First-principles data

KBeAs (space group P4/nmm) by r2SCAN+rVV10 => V/N 20.8 Å³ per atom
ZnRe₂O₈ (zinc perrhenate) (space group P-3m1, No. 164) by DFT (r2SCAN) => V/N 16.3 Å³ per atom
CaAc₃ (space group Pm-3m, No. 221) by DFT-PBE => V/N 44.1 Å³ per atom
cubic Li3Bi (space group Fm-3m) by r2SCAN+rVV10 => V/N 18.6 Å³ per atom
NbMoAs2S4 (space group R3m) by DFT (r2SCAN) => V/N 21.3 Å³ per atom
ZnBeO2 (space group Pna21) by r2SCAN+rVV10 => V/N 8.9 Å³ per atom
NaLi2Sb (space group Fm-3m) by r2SCAN+rVV10 => V/N 19.5 Å³ per atom
SmTmBC2 (space group I4mm) by DFT (r2SCAN) => V/N 14.6 Å³ per atom
Mg3HfB4 (space group P-6m2) by DFT (r2SCAN) => V/N 12.8 Å³ per atom
Pd₁₃Tl₃ (space group Im-3m, No. 229) by DFT (r2SCAN) => V/N 16.1 Å³ per atom
GaRhCl₆ (space group R-3, No. 148), nonmagnetic calculation by DFT (r2SCAN) => V/N 20.6 Å³ per atom
LuOs₃B₂ (space group P6/mmm, No. 191) by DFT (r2SCAN) => V/N 13.1 Å³ per atom; vs expt.: volume = 13.16 Å³/atom (diffraction)
chalcopyrite copper thiogallate by DFT (r2SCAN) => V/N 18.6 Å³ per atom; vs expt.: volume = 18.72 Å³/atom (diffraction)
MgZnO₂ (space group P3m1, No. 156) by DFT (r2SCAN) => V/N 11.8 Å³ per atom
Gd₆N (space group P-31m, No. 162) by DFT (r2SCAN) => V/N 29.3 Å³ per atom
Y₃BPI (space group P3m1, No. 156) by DFT (r2SCAN) => V/N 24.5 Å³ per atom
CrBrCl (space group Cm, No. 8) by r2SCAN+rVV10 => V/N 24.4 Å³ per atom
ScSn₂ (space group I4₁/amd, No. 141) by DFT (r2SCAN) => V/N 23.5 Å³ per atom
Bi₂O₃ (bismuth sesquioxide) (space group I4/mmm, No. 139) by r2SCAN+rVV10 => V/N 17.3 Å³ per atom; vs expt.: Bi2O3 (P-421c): volume = 16.91 Å³/atom (diffraction)
Ni₉Sn₂Bi₂ (space group I4mm, No. 107) by DFT (r2SCAN) => V/N 14.6 Å³ per atom
rock-salt MgS (space group Fm-3m) by r2SCAN+rVV10 => V/N 17.5 Å³ per atom; vs expt.: volume = 17.61 Å³/atom (diffraction)
cubic perovskite rubidium trifluorocadmate by DFT (r2SCAN) => V/N 17.2 Å³ per atom
In₃TaS₄ (space group I-43m, No. 217) by r2SCAN+rVV10 => V/N 26.9 Å³ per atom
Pa3SnB (space group Pm-3m) by r2SCAN+rVV10 => V/N 22.9 Å³ per atom